| Compound | Space group | Case | Method | Remark | Calculated direct band gap [eV] | observed |
|---|---|---|---|---|---|---|
| AlBaBO3F2 | #190 | +0.75% uniaxial strain along [0001] | HSE06@PBE | - | 8.347 | unstrained AlBaBO3F2 (P-62c): optical gap = 7.52 eV (UV absorption edge) |
| calcium titanate (CaTiO3) | #221 | - | PBEsol0 | - | 4.501 | CaTiO3 (orthorhombic perovskite, Pnma): smallest direct gap = 3.5 eV (Gamma-Gamma, approximate) |
| ferroelectric lithium niobate | - | - | PBE | - | 3.527 | smallest direct gap = 4.0 eV (single crystal, 298 K, direct transition) |
| HfZrTi2O8 | Pm | -1% biaxial strain in the (001) plane | PBE | - | 2.161 | - |
| GaCuCl4 | #10 | - | HSE06 | - | 2.324 | - |
| GaIn3Te2Se2 | #22 | -2% uniaxial strain along [001] | HSE06 | - | 0.476 | - |
| vanadyl phosphate (VPO5) | #12 | +4.5% shear strain between [010] and [100] | HSE06 | - | 3.571 | - |
| calcite CaCO3 | R-3c | +1.6% biaxial strain in the (0001) plane | r²SCAN | - | 5.857 | - |
| h-BN | P63/mmc | started as P63/mmc | HSE06@PBE | - | 4.841 | BN (hexagonal (layered), P63/mmc): smallest direct gap = 6.42 eV (film, 300 K, photocurrent excitation spectroscopy) |
| beta-silicon nitride | - | -3% uniaxial strain along [1-100], other dimensions held | PBE | - | 4.410 | unstrained Si3N4 (Fd-3m): band gap = 5.05 eV |
| beta-Sn3N4 | P63/m | - | PBE | - | 0.183 | Sn3N4 (γ, spinel, Fd-3m): band gap = 1.55 eV |
| Ge5Si7 | #8 | +1% biaxial strain in the (001) plane, other dimensions held | HSE06@PBE | - | 1.242 | - |
| ilmenite-type zinc metatitanate | - | - | PBEsol | - | 3.055 | band gap = 3.06 eV |
| Al2PAs | #160 | - | PBE | - | 2.203 | - |
| Sc2Ge2Te5 | P-3m1 | - | HSE06 | - | 1.064 | - |
| cadmoselite (cadmium selenide) | - | at 6 GPa | r2SCAN0 | - | 2.917 | CdSe (P63mc) at ambient pressure: band gap = 1.8 eV (0 K) |
| YGe2SbTe5 | P3m1 | at 1 GPa | rev-vdW-DF2 | - | 0.486 | - |
| In3GaN4 | #215 | - | r2SCAN0 | - | 1.927 | - |
| SnSi2CO8 | #5 | - | PBE0 | - | 5.754 | - |
| Ge5SnN8 | #216 | - | GLLB-SC | - | 2.433 | - |
| sodium chloride (NaCl) | - | +2% uniaxial strain along [001], other dimensions held | revPBE | - | 5.012 | unstrained NaCl (Fm-3m): band gap = 8.97 eV |
| Si2CN4 | #41 | +3.6% biaxial strain in the (001) plane | PBE+D3(BJ) | - | 4.218 | - |
| SnLiCsN2 | #115 | -0.5% biaxial strain in the (001) plane | GW (G0W0@PBE) | - | 1.480 | - |
| double perovskite barium magnesium tungstate | - | -1.6% biaxial strain in the (001) plane | PBEsol | - | 2.910 | - |
| tetragonal bismuth oxychloride | - | +4.5% uniaxial strain along [110] | GW (G0W0@PBE) | - | 3.285 | unstrained BiOCl (P4/nmm): smallest direct gap = 3.5 eV (298 K, optical absorption) |
| Zn3CdSe4 | #6 | - | PBE+D3 | - | 1.056 | Zn3CdSe4 (alloy, F-43m): band gap = 2.46 eV (film, 15 K, photoluminescence) |
| SnPbI4 | #166 | - | LDA (VWN) | - | 1.778 | - |
| Mo3WTe8 | #44 | -1.2% uniaxial strain along [010] | LDA | - | 0.938 | - |
| SnSi11 | #8 | - | HSE06@PBE | - | 1.140 | - |
| AgP2TaSe6 | #5 | - | r2SCAN+rVV10 | doubtful: the gap is so narrow that the bands may be crossed or inverted | 0.243 | - |
| Zr3HfO8 | #111 | +1% biaxial strain in the (001) plane | PBEsol | - | 3.969 | - |
| beta-lithium gallate | - | - | r²SCAN | - | 3.918 | band gap = 5.6 eV (orthorhombic) |